First-principles data

According to LDA, tetragonal iron monoboride (FeB) (space group #141) has a calculated band gap of 0.0 eV. Measurements on FeB (Pnma) find a band gap of 0 eV (a metal, no gap). At the PBE0@PBE level, rhombohedral GaAl3O6 (space group #148) shows a calculated band gap of 7.4 eV. In experiments on GaAl3O6 (alloy, R-3c), the band gap is 7.88 eV (film, XPS energy-loss onset). According to GGA-PBEsol, the rhombohedral InGa4As5(11-20) surface (space group #160) (8.1 Å film) has a calculated band gap of 1.0 eV. In the lab, Ga0.8In0.2As (alloy, F-43m) shows a band gap of 1.13 eV (film, 300 K, direct, epitaxial single crystal on (100) GaAs, n = 1e17 to 1e18 cm-3, electroreflectance). According to GW (G₀W₀@PBE), monoclinic YScTa2O8 (space group #3) has a calculated band gap of 5.9 eV. According to HSE06@PBE, the orthorhombic BaAg2SnSe4(0 0 1) surface (space group #23) (8.6 Å film) has a calculated band gap of 1.8 eV. Experimentally, bulk BaAg2SnSe4 (I222) has a band gap of 1.42 eV (298 K, diffuse reflectance). At the HSE level, an ultrathin sheet of trigonal platinum disulphide (PtS2) (space group #164) (1 layer) shows a calculated band gap of 2.7 eV. Experimentally, PtS2 (1T layered, P-3m1) has a band gap of 1.03 eV (few layers, film, 3.8 nm, 77 K, STS). At the HSEsol level, the (001) surface of rock-salt SrS (space group Fm-3m) (11.8 Å film) shows a calculated band gap of 3.3 eV. Experiment gives bulk SrS (face-centred cubic, Fm-3m) a band gap of 4.3 eV. At the HSE06@PBE level, an ultrathin sheet of Si2Ge2H (with F for the outermost H) shows a calculated band gap of 0.9 eV.